First-principles data

| Formula | Symmetry | Case | Theory | Remark | Volume per atom [Å3/atom] | measured |
|---|---|---|---|---|---|---|
| monoclinic Co2 Mg3 Sc2 | C2/m, #12 | [001] axis strained uniaxially by -0.8% | GGA-PBEsol | - | 18.0 | - |
| trigonal Hf3 Se7 Sn1 Te1 | P3m1, #156 | +2.4% equibiaxial strain in (0001) | r2SCAN+rVV10 | - | 27.2 | - |
| orthorhombic Cu2 Ni2 Ru1 | Imm2, #44 | - | MACE-MPA-0 (machine-learned potential) | - | 12.0 | - |
| monoclinic H2 I1 Li1 | P2_1/m, #11 | - | rev-vdW-DF2 | doubtful | 20.2 | - |
| monoclinic Mg2 S2 Se1 Te1 Zn2 | Pm, #6 | - | r²SCAN | - | 24.2 | - |
| cubic Ag1 Al1 Mo1 Pt1 | F-43m, #216 | - | r²SCAN | - | 15.7 | - |
| Sn2CdHgTe4 | P2/m | - | r²SCAN | - | 30.5 | - |
| monoclinic Au2 Ca2 Ga1 Sn3 | Cm, #8 | external pressure of 0.5 GPa | r²SCAN | - | 23.4 | - |
| monoclinic C8H12 | C2/c, #15 | external pressure of 4 GPa | PET-MAD-S 1.6+D3(BJ) (machine-learned potential) | - | 6.5 | C8H12 (C2/c) at ambient pressure: volume 8.51 Å³/atom (103 K, diffraction) |
| NaInS2 | I-42d | - | HSE | - | 26.9 | NaInS2 (R-3m): volume 20.76 Å³/atom (diffraction) |
| trigonal Cu2 Ga2 Sn1 | P-3m1, #164 | - | PET-OMat-S (machine-learned potential) | - | 18.2 | - |
| orthorhombic molybdic oxide (MoO3) | Cmcm, #63 | - | r2SCAN+rVV10 | - | 12.3 | MoO3 (Pnma): volume 12.68 Å³/atom (293 K, diffraction) |